Computed values

r²SCAN+rVV10 run on K₂CeHgS₄ (No. 10) finished: atomic volume = 25.9 Å3/atom
r2SCAN run on Rb₃Pd₂O₆ (No. 148) finished: atomic volume = 17.8 Å3/atom
r²SCAN+U run on Ga₂AlCrO₆ (No. 146) finished: atomic volume = 9.4 Å3/atom
r²SCAN+rVV10 run on Tl₂BaPaCl₈ (No. 47) finished: atomic volume = 30.4 Å3/atom
r²SCAN+rVV10 run on NaInBr₄ (No. 19) finished: atomic volume = 31.3 Å3/atom [experiment: volume = 32.80 Å³/atom (diffraction)]
r2SCAN run on Fe4CoPd15 (P4/mmm) finished: atomic volume = 14.4 Å3/atom
r²SCAN+rVV10 run on ordered La₂Se₂.₅S₀.₅ (No. 71) finished: atomic volume = 31.1 Å3/atom
r2SCAN run on MgPdZn (Imma) finished: atomic volume = 16.1 Å3/atom
r2SCAN run on LiDyW₂O₈ (No. 13) finished: atomic volume = 12.1 Å3/atom
r²SCAN+U run on NiNb2O6 (P1) finished: atomic volume = 11.4 Å3/atom [experiment: NiNb2O6 (Pbcn): volume = 11.09 Å³/atom (diffraction)]
r2SCAN run on Ca2Ag3InGa4 (P-4m2) finished: atomic volume = 21.1 Å3/atom
r2SCAN run on Fr₃Na(O₂)₄ (No. 121) finished: atomic volume = 22.7 Å3/atom